[TM] TiAg3 in I4/mmm: mean atomic volume = 16.6 Å³/atom
[PBEsol] kyanite (Al₂SiO₅): mean atomic volume = 9.2 Å³/atom; vs expt.: volume 9.14 Å³/atom (diffraction)